Computed values

According to GGA-PBE, hexagonal CIn6S (P-6m2) has an a-axis length of 4.727 Å, a unit cell dimension c of 11.65 Å, a volumetric mass density of 5.401 g/cm^3 and a mean distance to the closest neighbouring atom of 2.519 Å.

According to RPBE, Rb4Cl3Br (Pmmm) has an electron effective mass m* of 0.35 m0.

When InP (F-43m) is measured, the band gap is 1.35 eV (300 K). According to PBE0@PBE, zinc-blende InP (F-43m) has a calculated E_gap of 1.7 eV.

At the GGA-PBEsol level, Ti2ZrNbGe2Si6 (C222) (-1.6% biaxial strain in the (010) plane) shows a D(E) averaged from about 0.4 eV below to about 0.4 eV above EF of 0.300 states/eV per atom, a strain-induced change in total energy of 7.615 meV per atom and a half-trace of the in-plane stress tensor (compression negative) of -5.344 GPa.

According to GGA-PBEsol, MgBi (P-6m2) has a lowest zone-centre optic mode frequency (negative when imaginary) of 112.0 cm-1.

At the GGA-PBE level, Cd4Zn2Se3Te3 (Cm) shows a volume of 31 Å³ per atom.

At the GGA-PBEsol level, cubic BaCaO6Ti2 (Fm-3m) (+1% biaxial strain in the (110) plane) shows a strain-induced change in total energy of 2.732 meV per atom and a half-trace of the in-plane stress tensor (compression negative) of 3.611 GPa.

At the EAM (force field) level, Zr2FeNi3 (R-3m) shows an incompressibility of 162 GPa.

Measurements on PtSe2 (P-3m1) find a = 3.728, c = 5.081 Å (1T) and a density of 9.53 g/cm³. According to PBE+D3(BJ), 1T-PtSe2 has an a-axis length of 3.772 Å, a unit cell dimension c of 4.817 Å, a volumetric mass density of 9.879 g/cm^3 and a mean distance to the closest neighbouring atom of 2.526 Å.

According to GW (G₀W₀@PBEsol), monoclinic PbSSeSn (Pm) (-2.25% uniaxial strain along [010]) has a calculated E_gap of 0.6 eV.

According to GGA-PBE, rhombohedral AgCl2Li (R-3m) has a hole effective mass (harmonic mean over directions) of 1.083 m0.

At the GGA-PBE level, cubic Ag3Nb (Pm-3m) shows a D(E) averaged from about 0.2 eV below to about 0.2 eV above EF of 2.193 states/eV per atom and a Fermi velocity averaged over the Fermi surface of 1.765 10⁵ m/s.

At the GGA-PBE level, hexagonal Na2OsSe4 (P-62m) shows a D(E) averaged from about 0.4 eV below to about 0.4 eV above EF of 0.648 states/eV per atom.

In experiments on As3Ga4P (alloy, F-43m), the band gap is 1.72 eV (film, photoluminescence). At the GW (G₀W₀@PBE) level, orthorhombic As3Ga4P (Amm2) shows a calculated E_gap of 1.6 eV.

At the r²SCAN level, CoNi (P63/mmc) shows a heat of formation of 0.0 eV per atom.

At the r²SCAN+D4 level, InAlSb2 (Amm2) shows a calculated E_gap of 0.0 eV.

Measurements on CaRuO3 (Pnma) find a volume of 11.29 Å³/atom (diffraction). According to SevenNet-0 (machine-learned potential), CaRuO3 (I4/mcm) has a volume of 12 Å³ per atom.

At the GGA-PBE level, triclinic Mg2N5P3Si4Zn2 (P1) (+2% uniaxial strain along [100], other dimensions held) shows an electron effective mass m* of 0.59 m0.

According to GGA-PBEsol, rutile O2Sn (P42/mnm) (-0.8% biaxial strain in the (001) plane) has a strain-induced change in total energy of 1.631 meV per atom and a half-trace of the in-plane stress tensor (compression negative) of -2.365 GPa.

According to GGA-PBE, monoclinic BKTe2 (Cm) (at 5 GPa) has a volume of 27 Å³ per atom.

According to r²SCAN, PdAu (Pm-3m) has a volume of 16 Å³ per atom.

At the SevenNet-l3i5 (machine-learned potential) level, Li4CaN2 (I41/amd) (-1.2% biaxial strain in the (001) plane) shows a volume of 13 Å³ per atom.

At the GGA-PBE level, orthorhombic Al2B3N4P (Imm2) (remark: doubtful) shows a direction-averaged optical dielectric constant of 6.227 and a direction-averaged n(0) of 2.495.

According to rev-vdW-DF2, yellow I3In (+1.5% biaxial strain in the (001) plane) has a volume of 43 Å³ per atom.

According to MACE-MPA-0 (machine-learned potential), orthorhombic GaInSeTe (Amm2) has a volume of 29 Å³ per atom.

At the DFT-LDA level, hexagonal BFeN2 (P-6m2) shows a D(E) averaged from about 0.2 eV below to about 0.2 eV above EF of 0.416 states/eV per atom and a Fermi velocity averaged over the Fermi surface of 3.255 10⁵ m/s.

Measurements on unstrained Ta2O5 (tetragonal (high)) find a density of 8.5 g/cm³. At the GGA-PBEsol level, Ta2O5 (Pmmn) (+1.5% biaxial strain in the (001) plane) shows an a-axis length of 3.896 Å, a unit cell dimension b of 13.19 Å, a unit cell dimension c of 3.854 Å, a volumetric mass density of 7.412 g/cm^3, a mean distance to the closest neighbouring atom of 1.951 Å and a d_min(Ta–first shell) of 1.925 Å.

According to GGA-PBEsol, a sheet of Hf3TiSSe7 has a heat of formation of -1.3 eV per atom.

Measurements on HgMg (Pm-3m) find a formation enthalpy of -56.3 kJ/mol (298 K, Knudsen effusion mass spectrometry). According to GGA-PBE, rhombohedral HgMg (R-3m) has a heat of formation of -0.2 eV per atom.

According to GGA-PBEsol, rhombohedral AuFe6Sn4 (R-3m) has a heat of formation of 0.1 eV per atom.

At the TPSS level, monoclinic Ge3P8Si3 (Pm) (remark: doubtful) shows a D(E) averaged from about 0.4 eV below to about 0.4 eV above EF of 0.177 states/eV per atom.

At the r²SCAN level, Th3Ge2 (P4/mbm) (-0.75% biaxial strain in the (001) plane) shows a D(E) averaged from about 0.2 eV below to about 0.2 eV above EF of 0.832 states/eV per atom, a strain-induced change in total energy of 1.272 meV per atom and a half-trace of the in-plane stress tensor (compression negative) of -1.082 GPa.